{"compound": "LaO8Y3", "space_group": "Cm", "method": "AM05", "electron effective mass [m0]": 0.65}
{"compound": "SSeTe2Zn4", "space_group": "Cm", "method": "DFT (r2SCAN)", "average volume per atom [Å³/atom]": 24.8}
{"compound": "AgInSn2", "space_group": "P4/mmm", "system": "+6.75% shear strain between [100] and [001]", "method": "r²SCAN+SOC", "remark": "doubtful", "elastic strain energy [meV atom⁻¹]": 1.359}
{"compound": "Hf3Ni6Zn2Ga", "space_group": "Immm", "method": "OFR2", "calculated bandgap [eV]": 0.00}
{"compound": "BiLi2Mg2Sb", "space_group": "P4mm", "method": "DD-r²SCANH", "calculated smallest direct gap [eV]": 1.444}
{"compound": "AuCuIn2S4", "space_group": "I-4", "method": "DFT (PBEsol)", "formation enthalpy [eV atom⁻¹]": -0.41}
{"compound": "SiSn", "space_group": "P63mc", "method": "hybrid DFT (HSE06)", "lowest optical phonon frequency at Γ (imaginary shown as negative) [cm⁻¹]": 30.94}
{"compound": "CaZn2Si2", "space_group": "P63/mmc", "method": "DFT (PBEsol)", "average volume per atom [Å³/atom]": 19.6}
{"compound": "Ba2Br3I", "space_group": "P-4m2", "method": "DFT (PBEsol)", "average volume per atom [Å³/atom]": 38.8}
{"compound": "AsCa4Cu4Sb3", "space_group": "I4mm", "method": "DFT (PBEsol)", "average DOS within approximately ±0.4 eV of the Fermi level [states/eV per atom]": 0.156, "GH [GPa]": 34.39, "Hill-averaged Young's modulus [GPa]": 86.54, "highest Gamma-point phonon wavenumber of the calculated cell [cm⁻¹]": 215.3, "ΔH_mix relative to CaCuAs (P4/nmm) and CaCuSb (P4/nmm) [meV atom⁻¹]": 3.639, "Poisson's ratio from the Hill-averaged bulk and shear moduli": 0.258}
{"compound": "IrP4Rh3S4", "space_group": "R3", "method": "DFT (PBEsol)", "longitudinal sound speed in the polycrystalline material [km/s]": 7.058, "transverse elastic wave velocity in the polycrystal [km/s]": 4.114, "elastic Debye temperature θD [K]": 553.4}
{"compound": "chalcopyrite AgInTe2", "observed": "highest zone-centre phonon 168 cm⁻¹ (far-infrared reflectivity)", "method": "DFT (PBEsol)", "remark": "without LO-TO splitting", "top zone-centre optical mode [cm⁻¹]": 165}
{"compound": "Al4As3Bi", "space_group": "P-43m", "method": "GAM", "calculated bandgap [eV]": 0.39}
{"compound": "Ag4AuPd3Sc4", "space_group": "Imm2", "method": "DFT (r2SCAN)", "average volume per atom [Å³/atom]": 17.8}
{"compound": "Au2LaZn2", "space_group": "I4/mmm", "system": "+1.5% strain along [001], no Poisson relaxation", "method": "HISS+SOC", "average DOS within approximately ±0.2 eV of the Fermi level [states/eV per atom]": 0.467, "elastic strain energy [meV atom⁻¹]": 1.809, "uniaxial stress (tension positive) [GPa]": 1.804}
{"compound": "Ca2O3V", "space_group": "Immm", "system": "+1.6% strain along [010], no Poisson relaxation", "method": "HISS", "magnetic moment [μ_B/atom]": 0.00}